Q: What does LDA give for tetragonal B2PSb [P-4m2, no. 115] (at 4 GPa)?
A: The mean electron effective mass is 0.31 m_e.

Task: estimate the PBEsol result for face-centered tetragonal In.
Answer: volume 25.5 Å³/atom
Measurements on it find a volume of 25.49 Å³/atom (diffraction).